Computed values

We ran r2SCAN+U+rVV10 on MnAlBr5 (C2/c) and found that its theoretical E_gap is 3.86 eV.
When ScIr2In (Fm-3m) is calculated with r2SCAN, the theoretical density is 13.68 g/cm3, the cohesive energy of the solid is 5.90 eV per atom and the N(E_F) is 0.113 per eV per atom.
When ThCr2Si2-type BaZn2As2 (non-spin-polarized) is calculated with r2SCAN, the theoretical density is 6.02 g/cm3, the cohesive energy of the solid is 2.96 eV per atom and the N(E_F) is 0.01 per eV per atom.
When Co6H (P-31m) is calculated with r2SCAN, the atomic volume is 9.4 A^3/atom.
We ran PBE on CsBa2I5 (Cmcm) and found that its ΔE_f is -1.74 eV per atom.
When silver bismuth telluride (R-3m) is calculated with HSE06, the theoretical E_gap is 0.30 eV. Experimentally, AgBiTe2 (rocksalt (B1), Fm-3m) has a band gap of 0.3 eV.
When Na2CoO3 (C2/m) (double counting: following, kelvin: 600) is calculated with PBEsol+DMFT at 600 K, paramagnetic, the paramagnetic DFT+DMFT gap is 0.0 eV, the maximum persistent local moment μ_loc (one Cartesian component, paramagnetic DMFT) is 1.0 μB and the largest equal-time local moment along one axis in DMFT is 1.58 μB.
We ran PBE on quartz-type germanium dioxide and found that its theoretical E_gap is 3.22 eV. When it is measured, the band gap is 6.6 eV (hexagonal, quartz type).
We ran r2SCAN on CaMgVN3 (Cc) and found that its net spin moment is 0.00 μ_B/atom.
When TiCoAs (Pnma) is calculated with r2SCAN, the atomic volume is 13.3 A^3/atom.
We ran r2SCAN on CaRu4Ge4Sb2 (I-42m) (non-spin-polarized) and found that its ΔE_f is -0.39 eV per atom.
When FeAsTe (P21/c) is calculated with r2SCAN+rVV10, the ΔE_f is -0.04 eV per atom.
We ran an independent-particle absorption spectrum (r2SCAN+rVV10, shifted to HSE06's gap) on NaBaP (P-62m) (gap: HSE06, wavelength: 589, thickness: 500) and found that its theoretical blueshift of the optical absorption onset from the electronic band gap is 0.12 eV, its real refractive index (589 nm) is 3.25 and its birefringence at 589 nm is 0.110.
When AgMg2AlS4 (Pmn21) is calculated with r2SCAN, the ΔE_f is -1.29 eV per atom.
When WICl3 (C2/m) is calculated with HSEsol, the theoretical direct band gap is 1.09 eV, the theoretical density is 4.84 g/cm3 and the ΔE vs. competing phases is 55 meV atom⁻¹.
When AgMgRhBr6 (Fdd2) is calculated with r2SCAN+rVV10, the theoretical density is 5.01 g/cm3, the ΔE vs. competing phases is 44 meV atom⁻¹ and the cohesive energy of the solid is 3.06 eV per atom.
We ran r2SCAN+rVV10 on CuAlSiTe4 (I-4) and found that its theoretical density is 5.24 g/cm3, its ΔE vs. competing phases is 21 meV atom⁻¹ and its cohesive energy of the solid is 3.49 eV per atom. Experiment gives CuAlSiTe4 (tetragonal) a density of 4.86 g/cm³ (calculated from X-ray cell).
When NiBeP (Pnma) is calculated with PBE, the theoretical density is 4.72 g/cm3, the ΔE vs. competing phases is 78 meV atom⁻¹, the cohesive energy of the solid is 4.34 eV per atom and the N(E_F) is 0.44 per eV per atom.
We ran r2SCAN on Rb2Au3Hg (Pmma) and found that its atomic volume is 29.3 A^3/atom.
We ran HSE06 on SrCa2MgSn2 (I-42d) and found that its theoretical E_gap is 1.00 eV.
When M'-yttrium tantalate (P2/c) is calculated with r2SCAN, the theoretical density is 7.53 g/cm3, the ΔE vs. competing phases is -67 meV atom⁻¹ and the cohesive energy of the solid is 7.47 eV per atom. In experiments on YTaO4 (M' monoclinic, P2/c), the density is 7.55 g/cm³ (lightly doped phosphor).
When ScCrO3 (Pnma) is calculated with r2SCAN+U, the site magnetic moment (max.) is 2.36 μB, the volume magnetization μ_0M is 0.00 T and the ferromagnetic stabilization energy relative to the lowest competing magnetic order is -14 meV per magnetic atom. Experiment gives it an ordered moment of 2.7 μB (for Cr, 1.5 K, neutron powder diffraction).
When Sr2SnTe3 (Imm2) is calculated with HSE06, the theoretical E_gap is 1.22 eV.
When Li2BeS2 (P-4m2) is calculated with PBE, the modulus of elasticity in shear is 45 GPa and the Young's modulus is 108 GPa.